Volume, by material and method

### Zn2In2S5 (R3m)
| source | value | notes |
|---|---|---|
| B3LYP | 23.55 Å³/atom | calculated |
| PBE0 | 22.23 Å³/atom | calculated |
| AM05 | 21.85 Å³/atom | calculated |
| DFT-LDA | 20.89 Å³/atom | calculated |
| r2SCAN+D4 | 21.84 Å³/atom | calculated |
| DFT (PBE) | 22.84 Å³/atom | calculated |
| r2SCAN meta-GGA | 22.13 Å³/atom | calculated |
| DFT (PBEsol) | 21.59 Å³/atom | calculated |
| experiment | 22.00 Å³/atom | diffraction |

### Ba2CuO2Cl (R-3m)
| source | value | notes |
|---|---|---|
| r2SCAN+rVV10 | 24.61 Å³/atom | calculated |
| PET-MAD-S 1.6 (machine-learned potential) | 25.14 Å³/atom | calculated |
| HSE06 hybrid DFT | 25.1 Å³/atom | calculated |
| DFT (PBE) | 25.53 Å³/atom | calculated |
| PET-OMAD-S (machine-learned potential) | 24.49 Å³/atom | calculated |
| r2SCAN meta-GGA | 25.04 Å³/atom | calculated |
| r2SCANh | 24.94 Å³/atom | calculated |
| DFT (PBEsol) | 24.23 Å³/atom | calculated |
| experiment | 24.99 Å³/atom | diffraction |

### La4Mg7Ge6 (C2/m)
| source | value | notes |
|---|---|---|
| DFT (PBEsol) | 23.21 Å³/atom | calculated |
| r2SCAN meta-GGA | 23.85 Å³/atom | calculated |
| experiment | 23.76 Å³/atom | 296 K, diffraction |

### LiBeSb (P63mc)
| source | value | notes |
|---|---|---|
| DFT (PBEsol) | 16.57 Å³/atom | calculated |
| PET-OMAD-S (machine-learned potential) | 16.48 Å³/atom | calculated |
| PET-MAD-S 1.6 (machine-learned potential) | 16.85 Å³/atom | calculated |
| PBEsol+D3(BJ) | 15.63 Å³/atom | calculated |
| DFT (PBE) | 16.96 Å³/atom | calculated |
| HSE06 hybrid DFT | 16.66 Å³/atom | calculated |
| r2SCAN+rVV10 | 16.78 Å³/atom | calculated |
| r2SCAN meta-GGA | 16.93 Å³/atom | calculated |
| experiment | 16.78 Å³/atom | diffraction |